ordered Rb₀.₄K₀.₆Cl (C2/m), +2.4% isotropic strain within the (010) plane by GGA-PBEsol -> mean electron mass 0.38 m_e
Cu3Sn (P63/mmc) by GGA-PBE -> density of states within about 0.2 eV of the Fermi level 0.270 states/eV per atom
LiNaO (P4/nmm) by GGA-PBEsol -> density 2.525 g/cm³, mean distance to the nearest neighbour 2.117 Å, lattice constant a 3.363 Å, lattice constant c 5.342 Å, mean distance from the Li site to its 4 nearest neighbours 1.988 Å
AuCu3-type lanthanum tristannide by GGA-PBEsol -> volume 26.4 Å³/atom; vs measured: volume 27.17 Å³/atom (diffraction)
PtPdNiSi₆ (Imm2) by GGA-PBEsol -> density of states within about 0.2 eV of the Fermi level 0.290 states/eV per atom
Fe3Co2Ni (P-3m1) by optB86b-vdW -> net moment 1.99 μB/atom
YInN2 (R-3m) by HSE06@PBE -> computed band gap 2.76 eV
YLuSi₂O₇ (C2) by GGA-PBEsol -> shortest distance from Si to its first shell of neighbours 1.633 Å, longest distance from Si to its first shell of neighbours 1.642 Å